Task: estimate the PBE result for ordered Zr0.5Ti0.5Si2 (010) (Amm2) (7.2 Å slab).
Answer: density of states within about 0.2 eV of the Fermi level 0.702 states/eV per atom

Experiment gives NiWO4 (P2/c) a formation enthalpy of -1127 kJ/mol, or -1.947 eV/atom.
Task: estimate the PBEsol result for monoclinic nickel(II) tungstate.
Answer: formation energy -1.7 eV per atom

Task: estimate the PBE result for Au3Y3Se5S (R3).
Answer: density 6.518 g/cm³, mean distance to the nearest neighbour 2.672 Å, lattice constant a 7.850 Å, lattice constant c 18.40 Å, mean distance from S to its 4 nearest neighbours 2.643 Å and mean distance from Se to its 4 nearest neighbours 2.749 Å

Task: estimate the r²SCAN result for a neutral Cu vacancy in CuRh2Se4 (I41/amd) (28-atom supercell).
Answer: density of states within about 0.4 eV of the Fermi level 0.514 states/eV per atom

Q: What does PBE give for Li3Al2 (0001) (R-3m) (14.1 Å slab)?
A: The surface energy is 1.9 J/m².

Q: What does PBEsol give for MgGaN (100) (P4/nmm) (4.8 Å slab)?
A: The surface energy is 1.6 J/m².

When Sb2Se3 (Pnma) is measured, the band gap is 1.2 eV (orthorhombic).
Q: What does HSE06 give for antimony(III) selenide (Pnma)?
A: The calculated band gap is 1.3 eV.

Task: estimate the PBEsol result for Ge3SSeTe (P3m1).
Answer: formation energy -0.2 eV per atom

Task: estimate the r²SCAN result for BaSrHf2O6 (P4/mmm) (remark: doubtful).
Answer: formation energy -3.6 eV per atom

Measurements on MnGa2S4 (α, C2/c) find a density of 3.6 g/cm³ (X-ray density).
Task: estimate the PBE+D3(BJ) result for manganese gallium sulfide (R3m).
Answer: lattice constant a 3.651 Å, lattice constant c 36.17 Å, density 3.849 g/cm³, mean distance to the nearest neighbour 2.317 Å and mean spacing of the layers 12.06 Å

When GeSe (orthorhombic (GeS-type, Pnma)) is measured, the ionisation energy is 5.47 eV (photoemission).
Task: estimate the PBEsol result for a sheet of alpha-GeSe (Pnma) (3 layers).
Answer: ionization potential 4.6 eV

Q: What does PBE give for RhCo2 (10-10) (P-3m1) (4.5 Å slab)?
A: The density of states within about 0.2 eV of the Fermi level is 1.380 states/eV per atom, the spin polarisation near the Fermi level is -47.74 % and the largest spin moment on one atom is 1.952 μB.